Calculated properties

According to PBEsol+D3(BJ), Cd₃MgSe₃Te (P3m1) has a theoretical smallest direct gap of 0.679 eV.

At the PBE+D3(BJ) level, SnGeO₄ (I4̄m2) (remark: without LO-TO splitting) shows a top optical phonon of 753 cm-1.

According to GGA-PBEsol, a two-dimensional structure of VOBr has a mean distance to the nearest neighbour of 2.131 Å, a height between the outermost atoms of 5.242 Å, a lattice constant a of 3.364 Å, a lattice constant b of 3.836 Å and a mean distance from the V site to its 4 nearest neighbours of 2.013 Å.

According to GFN1-xTB (tight binding), Ti3NbC4 (P-43m) has a volume of 12 Å³/atom.

According to GGA-PBEsol, GaScAl₂O₆ (R3) (-1.5% biaxial strain in the (0001) plane) has a lattice constant a of 4.911 Å, a lattice constant c of 13.50 Å, a density of 4.675 g/cm³, a mean distance to the nearest neighbour of 1.898 Å, a shortest distance from Al to its first shell of neighbours of 1.869 Å and a longest distance from Al to its first shell of neighbours of 1.998 Å.

At the revPBE level, CuAu-ordered AlGaN2 (P-4m2) shows a volume of 12 Å³/atom.

At the SevenNet-0+D3(BJ) (machine-learned potential) level, orthorhombic LaInO3 (Pnma) shows a volume of 14 Å³/atom. In experiments on it, the volume is 13.97 Å³/atom (295 K, diffraction).

According to DFT-LDA, InN (P6₃/mmc) has a volume of 13 Å³/atom. Measurements on InN (P63mc) find a volume of 15.39 Å³/atom (diffraction).

At the WC level, Ta2Nb3P5 (Amm2) (remark: doubtful: it includes the strain energy of another functional's geometry) shows an energy of formation of -1.1 eV/atom.

At the GGA-PBEsol level, Fe₃Co₆GeSi₂ (P3̄m1) shows an energy of formation of -0.3 eV/atom.

At the EAM (force field) level, Fe₂CoPd (Cmcm) shows a volume of 12 Å³/atom.

According to GGA-PBE, FeCo₂Ni (P4/mmm) (-2% uniaxial strain along [100]) has a net moment of 1.5 μB/atom.

At the PET-MAD-S 1.6 (machine-learned potential) level, CsPbSnF₅ (Fmmm) shows an energy of formation of -2.6 eV/atom.

According to WC, SnSiO₄ (I4̄) (+1% biaxial strain in the (110) plane) has a theoretical smallest direct gap of 3.552 eV.

According to WC, NaCl-type SnSb (-0.5% uniaxial strain along [001]) has a density of states within about 0.2 eV of the Fermi level of 0.464 states/eV per atom and a mean Fermi velocity of 13.30 10⁵ m/s.

At the DFT-LDA level, CuSe (P4/nmm) shows a volume of 18 Å³/atom. In experiments on CuSe (P63/mmc), the volume is 19.31 Å³/atom (diffraction).